alpha-SiZr [Pnma] by vdW-DF-cx => volume 18 Å³ per atom [observed: volume 17.41 Å³/atom (diffraction)]
AlB2 [P6/mmm] by DFT (PBE) => volume 9 Å³ per atom
Ag-Zn compound Ag3Zn2 [R-3m] by PET-MAD-S 1.6 (machine-learned potential) => volume 16 Å³ per atom
Y2ScInN4 (yttrium scandium indium nitride) [C2/m], ε_[001] = +2.4%, uniaxial by DFT-LDA => volume 13 Å³ per atom
InAgO (indium silver oxide) [Cmme] by BLYP (remark: doubtful: it relaxed to a cell whose proportions differ from the given one's by over 8%) => volume 23 Å³ per atom
Cd8S3Te5 [P3m1], +1% uniaxial strain along [0001] by Stillinger-Weber (force field) => volume 30 Å³ per atom
PtPdSi2 (platinum palladium silicide) [Pmn21], ε_[100] = -1.2%, uniaxial by DFT (PBE) => volume 15 Å³ per atom
GeSi3Sn2 [Imm2], ε_[010] = -2%, uniaxial by PET-OMat-S (machine-learned potential) => volume 25 Å³ per atom
CdSnNSb [P3m1] by DFT (PBE) => volume 26 Å³ per atom
ScSbSe2Te [R3m] by PBE+D3(BJ) => volume 27 Å³ per atom
La2Mn2O3Se2 [I4/mmm], ε_[100] = -2%, uniaxial by MACE-MPA-0 (machine-learned potential) => volume 19 Å³ per atom
CaBe2Ge2-type As2Pt2Sr, -1.5% equibiaxial strain in (001) by MACE-MPA-0 (machine-learned potential) => volume 20 Å³ per atom
Hg5S3Se2 [R3m] by PET-MAD-S 1.6 (machine-learned potential) => volume 28 Å³ per atom
W4MoN5 (tungsten molybdenum nitride) [P-6m2], ε_[0001] = -0.5%, uniaxial by DFT (PBEsol) => volume 10 Å³ per atom
CePtSi2 (cerium platinum silicide) [Cmcm], -1% equibiaxial strain in (100) by CHGNet 0.3.0 (machine-learned potential) => volume 19 Å³ per atom [observed: unstrained CePtSi2 (Cmcm): volume 18.99 Å³/atom (diffraction)]
In3AlAs4 [Pm] by PET-OMat-S (machine-learned potential) => volume 28 Å³ per atom